First-principles data

Calculations on Li2AlF5 [P4/mmm] with LDA yield a lowest ω_opt(Γ) (< 0 if imaginary) of -257.7 cm⁻¹.

With GGA-PBEsol, we obtain for Ti2WIn [P4/mmm, tetragonal] a bulk modulus B0 of 146 GPa.

With GGA-PBEsol, we obtain for Rb2BaThSe4 [P2/m, monoclinic] an electron effective mass m* of 0.68 m_0.

Experimentally, PdSn2 (tetragonal, I41/acd) has a Debye temperature of 172.2 K (calorimetric, low-temperature heat capacity). With LDA, we obtain for PdSn2 [Fm-3m, cubic] an elastic constant C44 of 21.90 GPa, a ν (Hill average) of 0.391, an aggregate compressional wave velocity VP of 3.913 km/s, a transverse wave speed cT in a polycrystalline solid of 1.654 km/s and an elastic-constant Debye temperature TD of 199.4 K.

Calculations on La2SrSnO6 [R-3] with PET-OMAD-S (machine-learned potential) yield a bulk modulus B0 of 67 GPa.

With r2SCAN+D3(BJ)-ATM, we obtain for MgSc2ZrN4 [I-42m, tetragonal] a lowest ω_opt(Γ) (< 0 if imaginary) of 224.5 cm⁻¹, a mean electronic dielectric constant ε∞ of 5.932, a n_avg (long-wavelength limit, mean over directions) of 2.436 and a refractive index difference ne − no of 0.053.

With r2SCAN+rVV10, we obtain for Ca2MnO3 [Immm] (on the lattice of Ca2CuO3) a net magnetization of 0.58 μB per atom.

Calculations on RuCo2Ag [P3m1, trigonal] with RPA@PBEsol (remark: doubtful: it includes the strain energy of another functional's geometry) yield a heat of formation of 0.27 eV atom⁻¹.